Calculated properties

Calculations on TaNb5As2P4 in Imm2 (-2% biaxial strain in the (001) plane) with HSE06 yield a calculated band gap of 0.00 eV.
Calculations on InAl3AsSb3 in P3m1, no. 156 (on the lattice of InGa3AsSb3) with r²SCAN+SOC yield a calculated band gap of 0.00 eV.
Calculations on Ga2Al2P3Bi in P3m1, no. 156 with AM05 yield a calculated band gap of 0.00 eV.
Calculations on SrSnSSe in P4/mmm, no. 123 with HSE06 yield a calculated band gap of 0.39 eV.
Calculations on YTeBr in Pmmn, no. 59 (+1% biaxial strain in the (001) plane) with DD-RSH-CAM yield a calculated band gap of 2.62 eV.
With AM05, we obtain for Mg2CdTi3Ru3Ir3 in Imm2, no. 44 a calculated band gap of 0.00 eV.
Calculations on La2CuAuZn4Sn2 in Amm2, no. 38 with HISS yield a calculated band gap of 0.00 eV.
With HSE06, we obtain for Fe4SiGe3 in Im-3m, no. 229 a calculated band gap of 0.00 eV.
Measurements on unstrained Cu2Sn0.5Si0.5S3 (alloy, Cc) find a band gap of 1.4 eV. Calculations on Cu4SnSiS6 in Cm (-1.2% biaxial strain in the (001) plane) with TASK yield a calculated band gap of 0.94 eV.
Calculations on Ta5V3W2Ru2 in I4mm, no. 107 with LDA yield a calculated band gap of 0.00 eV.
Calculations on Sr3PbSe4 in P4/mmm, no. 123 (-1% biaxial strain in the (001) plane) with HSE06 yield a calculated band gap of 1.70 eV.
With evGW0@r²SCAN, we obtain for SnZrI6 in R-3, no. 148 a calculated band gap of 2.24 eV.
With HSE06, we obtain for Ba2Sr2AsSbBr2 in P2/m a calculated band gap of 1.58 eV.
Calculations on Cs2CdS2 in Ibam (+1.6% biaxial strain in the (010) plane) with r²SCAN50 yield a calculated band gap of 5.58 eV.
Calculations on ScCu2 in P6/mmm (on the lattice of ScZn2) with rSCAN yield a calculated band gap of 0.00 eV.
With r2SCAN, we obtain for MgTiRhAl in F-43m, no. 216 a calculated band gap of 0.87 eV.
With HSE06, we obtain for Cs2Sn2Cl5I in Amm2, no. 38 (+2% biaxial strain in the (001) plane) a calculated band gap of 2.11 eV.
Calculations on Sn2Ge7Si3 in P3m1, no. 156 (+3% shear strain between [1-100] and [11-20]) with HSE06 yield a calculated band gap of 0.16 eV.
Calculations on CaTi2O5 in Pmmn, no. 59 with GW (G₀W₀@HSE06) yield a calculated band gap of 5.89 eV.
With r2SCAN, we obtain for Ga2AlP3 in I-4m2, no. 119 a calculated band gap of 1.90 eV.
Calculations on LiYI4 in P2/m, no. 10 with evGW@r²SCAN yield a calculated band gap of 4.79 eV.
Calculations on TiNbNi2Zn2 in P-3m1, no. 164 (at 10 GPa) with PBEsol yield a calculated band gap of 0.00 eV.
With B1WC, we obtain for CdHg2Zn2Se5 in R3m, no. 160 a calculated band gap of 0.59 eV.
With LDA, we obtain for Y2LuAlS6 in R3, no. 146 a calculated band gap of 2.00 eV.
Experiment gives Cd0.5Zn0.5S0.5Se0.5 (wurtzite, P63mc) a band gap of 2.43 eV (film, 300 K, optical transmission). Calculations on ZnCdSSe in Cm (at 0.5 GPa) with r²SCAN0 yield a calculated band gap of 3.10 eV.
Calculations on InAl2N3 in I-4m2, no. 119 (+1.5% uniaxial strain along [110]) with DD-r²SCANH yield a calculated band gap of 3.39 eV.
With HSE06, we obtain for ZrAgAl in P-6m2, no. 187 (+1.5% uniaxial strain along [0001]) a calculated band gap of 0.00 eV.
Calculations on MgCdAs4 in F222, no. 22 (1 + 1 superlattice) with HSEsol yield a calculated band gap of 1.46 eV.
With HSE06, we obtain for K2AgIrCl6 in P-3m1, no. 164 a calculated band gap of 3.48 eV.
Calculations on Al3N2P in Imm2, no. 44 (-1.6% biaxial strain in the (001) plane) with TASK yield a calculated band gap of 0.23 eV.
Calculations on YCuSe2 in P3m1 with M11 yield a calculated band gap of 6.66 eV.
Calculations on MgAs2 in I4122, no. 98 with HSE06 yield a calculated band gap of 1.50 eV.